Simulation summary

Crystal  Space group  Method  Volume [Å³ per atom]  experimental value
zinc-blende CdTe  F-43m  AM05  34.7  volume = 34.01 Å³/atom (diffraction)